Computed values

| formula | space group | functional | result | measured |
|---|---|---|---|---|
| AgGdGe | P6̄2m, No. 189 | vdW-DF3-opt2 | longitudinal acoustic velocity (vL) 4.11 km/s; transverse sound velocity 2.35 km/s; Debye temp. 281 K | - |
| AlC₃Ta₄ | P6₃/mmc, No. 194 | vdW-DF3-opt2 | mean atomic volume 12.8 Å³ per atom | volume = 12.64 Å³/atom (293 K, diffraction) |